Simulation summary

- SmMg5Tl3 (space group Amm2): DFT-r2SCAN (remark: 4f levels left out) calculated band gap 0.00 eV
- YAuO2 (space group R-3m): G0W0 with spin-orbit coupling calculated band gap 3.89 eV
- MgVO3 (space group C2/m): r2SCAN+U calculated band gap 1.59 eV
- IrSeI (space group P2_1/c), spin polarization neglected: optB86b-vdW calculated band gap 0.00 eV
- half-Heusler TiRhBi: DFT-HSE06 calculated band gap 1.28 eV
- YBi2O4Cl (space group P4/mmm): r2SCANh calculated band gap 2.48 eV [expt.: band gap 2.5 eV (powder, diffuse reflectance)]
- RbCaAs (space group P4/nmm): HSEsol calculated band gap 2.05 eV
- AlPO4·6H2O (space group P6_3mc): DFT-HSE06 calculated band gap 7.14 eV
- Ba5P4 (space group Cmce): DFT-HSE06 calculated band gap 1.53 eV
- BaPdO3 (space group P6_3/mmc): DFT-PBE calculated band gap 1.40 eV
- Ba3HgHf4O12 (space group I4/mmm): DFT-HSE06 calculated band gap 3.45 eV
- Sr2AuO2I (space group R-3m): DFT-HSE06 calculated band gap 3.53 eV
- La5Lu3Hf8O28 (space group C2): r2SCANh calculated band gap 5.36 eV
- Tl4PbSe3 (space group I4/mcm): DFT-PBE calculated band gap 0.00 eV [expt.: Tl4PbSe3 (tetragonal, P4/ncc): band gap 0.34 eV (single crystal, ellipsometry / UV-vis diffuse reflectance)]
- HfBr2F (space group C2/m): DFT-HSE06 calculated band gap 1.62 eV
- LiBaNbO4 (space group P4/nmm): DFT-HSE06 calculated band gap 2.99 eV
- PdPtI4 (space group P4_2/m): DFT-HSE06 calculated band gap 1.08 eV
- Li2Ni3F8 (space group R-3m): r2SCAN+U calculated band gap 4.69 eV
- Sr2CePtO6 (space group C2/m): DFT-HSE06 calculated band gap 3.18 eV
- BaIn2As2 (space group P63/mmc): DFT-HSE06 calculated band gap 0.08 eV
- Mg2CrI6 (space group C2/m): r2SCAN+rVV10 calculated band gap 0.76 eV
- SrPa2O6 (space group P-31m): DFT-HSE06 calculated band gap 5.11 eV
- Li5NS (space group I41md): DFT-HSE06 calculated band gap 3.16 eV
- RaNiMn2O6 (space group P-31m): DFT-r2SCAN calculated band gap 1.91 eV
- CdI2-type PbI2: DFT-HSE06 calculated band gap 3.09 eV [expt.: band gap 2.4 eV]
- Mg2P3Br (space group C2/c): r2SCANh calculated band gap 2.53 eV
- La2O2Te (space group P-3m1): DFT-r2SCAN calculated band gap 1.52 eV
- K3P (space group P6_3/mmc): DD-RSH-CAM calculated band gap 1.23 eV
- Bi2SeS2 (space group P3m1): DFT-HSE06 calculated band gap 1.21 eV
- NbTc3 (space group Fm-3m): DFT-r2SCAN calculated band gap 0.00 eV
- AgAl3Te5 (space group P21): DFT-r2SCAN calculated band gap 1.71 eV
- Y3Bi5Se12 (space group Cm): DFT-HSE06 calculated band gap 1.59 eV